orthorhombic Al₃Cu₂HfNiSc₂ (space group Amm2) ((001) in-plane biaxial strain of +2.4%) was studied in PET-OMat-S (machine-learned potential), where its atomic volume equals 16.8 Å³ per atom.

Within Stillinger-Weber (force field), monoclinic HgTe₃Zn₂ (space group Cc) is found to have an atomic volume of 30.0 Å³ per atom.

Within DFT-PBEsol, tetragonal Ir₂MgSn₂ (space group P4/nmm) is found to have an atomic volume of 20.1 Å³ per atom.

rhombohedral ordered CdS₀.₂Se₀.₂Te₀.₆ (space group R3m) ((0001) in-plane biaxial strain of +4.5%) was studied in PET-OMat-S (machine-learned potential), where its atomic volume equals 34.7 Å³ per atom.

Within DFT-r2SCAN, Na4SeO5 (space group I4) is found to have an atomic volume of 12.2 Å³ per atom.

SrAg2SeTe (space group P3m1) (+1.5% biaxial strain in the (10-10) plane) was studied in rev-vdW-DF2, where its atomic volume equals 27.8 Å³ per atom.

Within vdW-DF3-opt2, trigonal IrOPb₆ (space group P3̄1m) is found to have an atomic volume of 26.1 Å³ per atom.

hexagonal CoMg₂Sn (space group P6₃/mmc) was studied in DFT-r2SCAN, where its atomic volume equals 18.0 Å³ per atom.

tetragonal Ba₂P₃Pd₂Pt₂ (space group I4̄m2) was studied in DFT-PBEsol, where its atomic volume equals 19.7 Å³ per atom.

Within DFT-r2SCAN, orthorhombic CoGe₂ (space group Cmce) is found to have an atomic volume of 14.1 Å³ per atom.

rhombohedral ordered AlAs₀.₃₇₅Sb₀.₆₂₅ (space group R3m) (8 GPa) was studied in PET-MAD-S 1.6 (machine-learned potential), where its atomic volume equals 24.1 Å³ per atom.

Within DFT-PBEsol, monoclinic Cs₃FrH₄O₄ (space group Cm) is found to have an atomic volume of 17.8 Å³ per atom.

Within PET-OMAD-S (machine-learned potential), rhombohedral CaGeTe₂ (space group R3̄m) is found to have an atomic volume of 28.9 Å³ per atom.

orthorhombic ordered GeS₀.₅Se₀.₅ (space group Pmn2₁) ((010) in-plane biaxial strain of +1.6%) was studied in DFT (LDA) (remark: doubtful: it relaxed to a cell whose proportions differ from the given one's by over 8%), where its atomic volume equals 20.6 Å³ per atom.

orthorhombic AgClNa₂ (space group Cmcm) was studied in GAM, where its atomic volume equals 26.6 Å³ per atom.

Within SevenNet-0 (machine-learned potential), monoclinic Mn₃Pt₅ (space group P2/m) is found to have an atomic volume of 15.1 Å³ per atom.

Within DFT-HSE06, tetragonal FeLaSi (space group P4/nmm) ((100) in-plane biaxial strain of -1.5%) is found to have an atomic volume of 20.0 Å³ per atom.

Within DFT-r2SCAN, trigonal Co₂Fe₃Ni (space group P3̄m1) is found to have an atomic volume of 11.4 Å³ per atom.

orthorhombic Ge₄MnSe₅ (space group Immm) was studied in DFT-PBEsol, where its atomic volume equals 21.0 Å³ per atom.

Within DFT-r2SCAN, orthorhombic ordered CdSe₀.₂₅Te₀.₂₅S₀.₅ (space group Amm2) ((100) in-plane biaxial strain of +0.8%) is found to have an atomic volume of 28.8 Å³ per atom.

trigonal Cu₂GeSe₄Sr (space group P3₂21) was studied in MACE-MPA-0+D3(BJ) (machine-learned potential), where its atomic volume equals 23.3 Å³ per atom.

Within SevenNet-l3i5 (machine-learned potential), tetragonal Ni₄Pt (space group I4/mmm) is found to have an atomic volume of 12.0 Å³ per atom.

tetragonal Fe₄Ir (space group I4/m) was studied in DFT-PBEsol, where its atomic volume equals 11.8 Å³ per atom.

trigonal BiCuNi₈Sn₂ (space group P3m1) was studied in DFT-PBEsol, where its atomic volume equals 12.9 Å³ per atom.

Within DFT-PBEsol, orthorhombic CoFe₁₄Mn (space group Cmmm) is found to have an atomic volume of 10.8 Å³ per atom.

Within DFT-r2SCAN, Mg3WPd12 (space group P4/mmm) is found to have an atomic volume of 15.1 Å³ per atom.

rhombohedral BiFeO₃ (space group R3c) ((112̄0) in-plane biaxial strain of +1%) was studied in DFT-HSE06, where its atomic volume equals 12.7 Å³ per atom. Measurements on unstrained BiFeO3 (R3c) find a volume of 12.47 Å³/atom (295 K, diffraction).

hexagonal AuBa₂CuP₂ (space group P6̄m2) (6 GPa) was studied in PBEsol+D3, where its atomic volume equals 21.7 Å³ per atom.

trigonal BaBiO₆Pd (space group P312) was studied in DFT-r2SCAN, where its atomic volume equals 16.3 Å³ per atom.

Within DFT-PBEsol, tetragonal Cl₄I₂Na₂Sn (space group I4/mmm) is found to have an atomic volume of 30.2 Å³ per atom.

SiSe (space group P63mc) was studied in DFT (LDA), where its atomic volume equals 24.5 Å³ per atom.

orthorhombic CoCu₈Ti₇ (space group Pmm2) (+1.5% uniaxial deformation along [001]) was studied in DFT-r2SCAN, where its atomic volume equals 13.8 Å³ per atom.